δ-Al<sub>3</sub>Ni<sub>2</sub>, applied [0001]–[11-20] shear of +0.75%
functional: MACE-MPA-0 (machine-learned potential)
remark: without LO-TO splitting
top zone-centre optical mode: 361 cm⁻¹

In<sub>2</sub>AlGa<sub>3</sub>As<sub>6</sub> (P1, no. 1)
functional: r2SCAN
cell volume per atom: 25 Å³ per atom

Ge4Si (R3m)
functional: GFN1-xTB (tight binding)
softest optical mode frequency at q = 0 (negative if unstable): 39.48 cm⁻¹

K4OBrI (I4mm)
functional: LDA
theoretical electronic band gap: 1.0 eV

Cd<sub>2</sub>InPN<sub>4</sub> (Pmn2<sub>1</sub>, no. 31)
functional: WC
remark: doubtful: it includes the strain energy of another functional's geometry
E<sub>form</sub>: -0.1 eV per atom

Mg<sub>2</sub>OS (Pmmn, no. 59)
functional: HSE06
theoretical electronic band gap: 4.4 eV

Mg<sub>4</sub>Zn<sub>4</sub>S<sub>5</sub>Se<sub>3</sub> (R3m, no. 160)
functional: r2SCAN+D3(BJ)
remark: doubtful: it includes the strain energy of another functional's geometry
E<sub>form</sub>: -1.3 eV per atom

Li<sub>2</sub>MnSnSe<sub>4</sub> (I-4, no. 82)
functional: r2SCAN
E<sub>form</sub>: -1.0 eV per atom

SrCaSi (P4<sub>2</sub>/mmc, no. 131)
functional: r2SCAN
lattice constant a: 5.246 Å
lattice parameter c: 7.406 Å
crystallographic density D<sub>x</sub>: 2.539 g/cm3
mean nearest-neighbour (NN) spacing: 3.210 Å

In<sub>3</sub>Ga<sub>5</sub>Sb<sub>8</sub> (R3m, no. 160)
functional: HSE06
theoretical electronic band gap: 0.2 eV

IrRh<sub>5</sub>Ni<sub>3</sub> (P31m, no. 157)
functional: PBEsol
net magnetization: 0.2 μ_B/atom

orthorhombic tridymite (silicon dioxide) (C222<sub>1</sub>, no. 20), biaxially strained by -2% in the (100) plane
functional: PBEsol
E<sub>strain</sub>: 3.148 meV per atom
average in-plane normal stress (+ tensile, − compressive): -1.716 GPa

CuAlTe2 (R3m), +3% uniaxial strain along [1-100]
functional: r2SCAN+D3(BJ)
theoretical electronic band gap: 0.0 eV
experiment: unstrained CuAlTe2 (I-42d): band gap 2.06 eV (approximate)

Y<sub>3</sub>Fe<sub>2</sub>Cd (P4/mmm, no. 123), keeping the Y<sub>3</sub>Fe<sub>2</sub>Zn lattice
functional: PBEsol
softest optical mode frequency at q = 0 (negative if unstable): 53.11 cm⁻¹

KRbLi2ZrTe4 (P2)
functional: HSE06
E<sub>form</sub>: -1.2 eV per atom

Hf<sub>3</sub>ZrB<sub>2</sub>S<sub>2</sub> (P3m1, no. 156)
functional: r2SCAN
cell volume per atom: 16 Å³ per atom

L12 MnNi3 (Pm-3m), +1% uniaxial strain along [001]
functional: PBEsol
softest optical mode frequency at q = 0 (negative if unstable): 218.6 cm⁻¹

TiCu<sub>2</sub>Al (Fm-3m, no. 225), biaxially strained by +1.6% in the (001) plane
functional: PET-OMat-S (machine-learned potential)
cell volume per atom: 14 Å³ per atom
experiment: unstrained TiCu2Al (Fm-3m): volume 13.66 Å³/atom (diffraction)

Fe3N (P6322)
functional: MACE-MPA-0 (machine-learned potential)
cell volume per atom: 10 Å³ per atom
experiment: volume 10.58 Å³/atom (diffraction)

Ba<sub>6</sub>SrCa<sub>2</sub>Zn<sub>3</sub> (Cmm2, no. 35), biaxially strained by -1.5% in the (001) plane
functional: PBEsol
theoretical electronic band gap: 0.0 eV

In<sub>2</sub>ZnGeN<sub>4</sub> (I-4, no. 82)
functional: PET-OMAD-S (machine-learned potential)
cell volume per atom: 13 Å³ per atom

Y<sub>2</sub>AuAg (Fm-3m, no. 225)
functional: optPBE-vdW
cell volume per atom: 24 Å³ per atom

Ga<sub>6</sub>N<sub>2</sub>P<sub>3</sub>As (P3m1, no. 156), biaxially strained by +1% in the (0001) plane
functional: HISS
cell volume per atom: 18 Å³ per atom

Ru4NiPd3Si4 (I-42m)
functional: LDA
remark: doubtful: it includes the strain energy of another functional's geometry
E<sub>form</sub>: -0.3 eV per atom

NbSi<sub>4</sub>C<sub>5</sub> (P3m1, no. 156)
functional: GFN1-xTB (tight binding)
density of electronic states g(E) within roughly 0.2 eV on either side of the Fermi level: 0.476 states/eV per atom

ScPt2Zn2Ga2 (R-3m)
functional: PET-MAD-S 1.6 (machine-learned potential)
Hill-averaged shear modulus G<sub>H</sub>: 37.84 GPa
polycrystalline Young's modulus (Hill): 102.2 GPa
stiffness matrix element C11: 203.9 GPa
stiffness matrix element C12: 107.8 GPa
stiffness matrix element C13: 62.19 GPa
stiffness matrix element C33: 164.6 GPa

Y<sub>3</sub>Hf<sub>2</sub>ZrP<sub>6</sub> (C2/m, no. 12)
functional: HSE06
density of electronic states g(E) within roughly 0.4 eV on either side of the Fermi level: 0.304 states/eV per atom
formation energy referenced to the R-3m phases of YHfP<sub>2</sub> and YZrP<sub>2</sub>: -0.568 meV per atom

CuAuSn (I4/mmm)
functional: vdW-DF3-opt2
cell volume per atom: 18 Å³ per atom

CdCo<sub>3</sub>O<sub>4</sub> (P-4m2, no. 115)
functional: r2SCAN
remark: not the ground state
cell volume per atom: 13 Å³ per atom

AuCd<sub>5</sub> (P-62m, no. 189), keeping the AuAg<sub>5</sub> lattice
functional: MS0
theoretical electronic band gap: 0.0 eV

Zn<sub>5</sub>S<sub>3</sub>Te<sub>2</sub> (I-4m2, no. 119)
functional: LDA
effective mass of electrons: 0.12 mₑ

BeCu<sub>2</sub>SiTe<sub>4</sub> (I-4, no. 82)
functional: PBEsol
E<sub>form</sub>: -0.1 eV per atom